First-principles data

LaAuO2 (lanthanum gold oxide) (R-3m, #166), Ni-on-Au substitution, 14.3% Ni
functional: PBEsol
lattice constant a: 3.848 Å
lattice constant c: 17.50 Å
mean distance from the doped site to its 2 nearest neighbours: 1.759 Å
change in volume per atom: -1.471 %

Pd2SeO (Fmmm, #69)
functional: r²SCAN
remark: doubtful: it includes the strain energy of another functional's geometry
formation energy: -0.3 eV per atom

SnGe3AsS2Cl (Pm)
functional: HSE06
computed band gap: 0.8 eV

Ge3Si2C (Imm2, #44)
functional: PET-MAD-S 1.6 (machine-learned potential)
shear modulus (Hill average): 66.27 GPa
Young's modulus (Hill average): 162.3 GPa

(001)-oriented cubic ZrOS surface, 11.3 Å film
functional: HSE06@PBE
ionization energy: 5.3 eV

PbSiGe2 (P3m1), (11-20) surface, 10.4 Å film
functional: PBE
surface energy: 0.6 J/m²

(100)-oriented ordered HfGe0.5Si1.5 surface (C2, #5), 8.8 Å film
functional: PBE
density of states within about 0.2 eV of the Fermi level: 0.437 states/eV per atom

ZrHf2CN2 (P3m1, #156), neutral Hf vacancy defect (next to 3 C and 3 N), 24-atom cell
functional: PBEsol
density of states within about 0.4 eV of the Fermi level: 0.167 states/eV per atom

Pd2In3 intermetallic (P-3m1, #164)
functional: SevenNet-l3i5 (machine-learned potential)
formation energy: -0.5 eV per atom
observed: formation enthalpy -276.1 kJ/mol, or -0.5724 eV/atom (powder, 320 K, tin solution calorimetry)

Ge4Si (C2/m), neutral Si-on-Ge antisite (site 2 of 4), 30-atom cell
functional: r2SCANh
computed widest gap near the Fermi level: 1.261 eV
computed gap between filled and empty levels: 1.261 eV
observed: undoped Ge0.8Si0.2 (diamond, random alloy, Fd-3m): band gap 0.85 eV (300 K)

ordered Sb2Se1.5Te1.5 (P1, #1), neutral Se on the Te site (site 3 of 3), 30-atom cell
functional: PBE
mean outward shift of the defect site's first shell of neighbours: -0.038 Å
largest shift of a host atom: 0.092 Å

ordered Hf0.125Ti0.875Si (Pm, #6), neutral Si vacancy defect (site 1 of 8), 32-atom cell
functional: r²SCAN
density of states within about 0.4 eV of the Fermi level: 0.487 states/eV per atom

ordered SnSSe0.25Te0.75 (Cm, #8), neutral Se on the Sn site (next to 4 S, 1 Se and 1 Te), 24-atom cell
functional: PBEsol
mean outward shift of the defect site's first shell of neighbours: -0.046 Å
largest shift of a host atom: 0.097 Å

ordered Ge0.25Si0.75O2 (P2/m, #10)
functional: SevenNet-l3i5+D3(BJ) (machine-learned potential)
formation energy: -2.5 eV per atom

(110)-oriented zinc-blende CdTe surface (F-43m, #216), 14.0 Å film
functional: PW91
remark: doubtful: it includes the strain energy of another functional's geometry
surface energy: 0.2 J/m²

hexagonal-diamond Ge (P63/mmc), (0001) surface, 13.2 Å film, hydrogen-capped
functional: HSE03
computed band gap: 0.6 eV